MnCoPt (P3m1)
functional: MACE-MPA-0 (machine-learned potential)
remark: doubtful; without LO-TO splitting
highest optical phonon frequency at Γ: 221 cm-1

NbW₃ (P2/m)
functional: SevenNet-0 (machine-learned potential)
remark: without LO-TO splitting
highest optical phonon frequency at Γ: 190 cm-1

ordered Mg₀.₅Zn₂.₅PbTe₄ (P3m1)
functional: PET-MAD-S 1.6 (machine-learned potential)
remark: without LO-TO splitting
highest optical phonon frequency at Γ: 266 cm-1

NbW₃Se₈ (P6̄m2), +2% biaxial strain parallel to (0001)
functional: GFN1-xTB (tight binding)
remark: without LO-TO splitting
highest optical phonon frequency at Γ: 300 cm-1

BN (P6̄m2), -0.5% strain applied along the [112̄0] axis
functional: rev-vdW-DF2
remark: without LO-TO splitting
highest optical phonon frequency at Γ: 1359 cm-1
experimental value: unstrained BN (hexagonal, AA' stacking, P63/mmc): highest zone-centre phonon 1367 cm⁻¹ (infrared spectroscopy)

2H-Au
functional: PBE+D3
remark: without LO-TO splitting
highest optical phonon frequency at Γ: 149 cm-1

Ge₃CO₈ (Cmmm)
functional: SevenNet-l3i5 (machine-learned potential)
remark: doubtful: it relaxed to a cell whose proportions differ from the given one's by over 8%; without LO-TO splitting
highest optical phonon frequency at Γ: 848 cm-1

Ba₂LaSbO₆ (R3̄), -2% biaxial strain parallel to (0001)
functional: r²SCAN
remark: without LO-TO splitting
highest optical phonon frequency at Γ: 745 cm-1

CoNiTe₂ (P3̄m1), -1% strain applied along the [0001] axis
functional: GGA-PBE
remark: without LO-TO splitting
highest optical phonon frequency at Γ: 217 cm-1

cubic SrNbO₃
functional: MACE-MPA-0 (machine-learned potential)
remark: without LO-TO splitting
highest optical phonon frequency at Γ: 538 cm-1

Ag₂Co₃ (R3̄m)
functional: EAM (force field)
remark: without LO-TO splitting
highest optical phonon frequency at Γ: 291 cm-1

cristobalite-type BPO₄, -1.5% strain applied along the [110] axis
functional: r²SCAN
remark: without LO-TO splitting
highest optical phonon frequency at Γ: 1125 cm-1

ordered Cd₀.₅Zn₀.₅Te (P3m1), -0.75% strain applied along the [112̄0] axis
functional: bond-order (force field)
remark: without LO-TO splitting
highest optical phonon frequency at Γ: 226 cm-1

Ag₅Ge₂ (R3̄m)
functional: MACE-MPA-0 (machine-learned potential)
remark: without LO-TO splitting
highest optical phonon frequency at Γ: 152 cm-1

La₂TiRuO₆ (P4/mmm)
functional: PET-OMat-S (machine-learned potential)
remark: without LO-TO splitting
highest optical phonon frequency at Γ: 754 cm-1

GaAlBN₃ (P3m1), pressure: 5 GPa
functional: PET-MAD-S 1.6 (machine-learned potential)
remark: without LO-TO splitting
highest optical phonon frequency at Γ: 1133 cm-1

LuAlO₃ (R32)
functional: GGA-PBE
remark: without LO-TO splitting
highest optical phonon frequency at Γ: 674 cm-1

Zr₅CN₄ (R3̄m)
functional: PET-OMat-S (machine-learned potential)
remark: without LO-TO splitting
highest optical phonon frequency at Γ: 570 cm-1

BaPbZr2O6 (Amm2)
functional: MACE-MPA-0+D3(BJ) (machine-learned potential)
remark: without LO-TO splitting
highest optical phonon frequency at Γ: 722 cm-1

MnFe (Pm3̄m)
functional: PET-OMat-S (machine-learned potential)
remark: without LO-TO splitting
highest optical phonon frequency at Γ: 260 cm-1

SrAg₂Si₂ (I4/mmm), +1% biaxial strain parallel to (001)
functional: GGA-PBEsol
remark: without LO-TO splitting
highest optical phonon frequency at Γ: 397 cm-1

TlAlH₄ (I4̄m2)
functional: MACE-MPA-0 (machine-learned potential)
remark: without LO-TO splitting
highest optical phonon frequency at Γ: 1693 cm-1

CoNi₂B₃ (C2/m)
functional: MACE-MPA-0 (machine-learned potential)
remark: without LO-TO splitting
highest optical phonon frequency at Γ: 726 cm-1

CrSe₂ (P6₃/mmc), +2% biaxial strain parallel to (0001)
functional: LDA
remark: without LO-TO splitting
highest optical phonon frequency at Γ: 407 cm-1

LuInN₂ (P3m1)
functional: PET-OMAD-S (machine-learned potential)
remark: without LO-TO splitting
highest optical phonon frequency at Γ: 529 cm-1

zinc-blende CdS, +2% strain applied along the [111] axis
functional: SevenNet-l3i5 (machine-learned potential)
remark: without LO-TO splitting
highest optical phonon frequency at Γ: 212 cm-1
experimental value: CdS (F-43m): highest zone-centre phonon 246 cm⁻¹ (film, 4.1 nm, 100 K, in situ resonant Raman)

CaIn2P2 (P63/mmc)
functional: PET-MAD-S 1.6 (machine-learned potential)
remark: without LO-TO splitting
highest optical phonon frequency at Γ: 287 cm-1

MgZnO2 (Pmc21), +0.8% uniaxial strain along [100]
functional: PET-MAD-S 1.6 (machine-learned potential)
remark: without LO-TO splitting
highest optical phonon frequency at Γ: 559 cm-1

HfZrSiPd (Pm)
functional: PET-MAD-S 1.6 (machine-learned potential)
remark: without LO-TO splitting
highest optical phonon frequency at Γ: 368 cm-1

LiMg (P-6m2)
functional: CHGNet 0.3.0 (machine-learned potential)
remark: without LO-TO splitting
highest optical phonon frequency at Γ: 275 cm-1

ordered ZnS₀.₅Se₀.₅ (P4̄m2)
functional: vdW-DF2
remark: without LO-TO splitting
highest optical phonon frequency at Γ: 266 cm-1

ordered Ge₂.₅Si₀.₅N₄ (R3̄m)
functional: MACE-MPA-0+D3(BJ) (machine-learned potential)
remark: without LO-TO splitting
highest optical phonon frequency at Γ: 836 cm-1